DFT results

HSEsol run on Cu3As2O8 [P-1] (remark: not the ground state) finished: volume = 11.6 Å³ per atom [observed: Cu3As2O8 (P21/c): volume = 11.85 Å³/atom (diffraction)]
rVV10+U run on EuSnSeTe [No. 166] finished: largest spin moment on one atom = 6.712 μB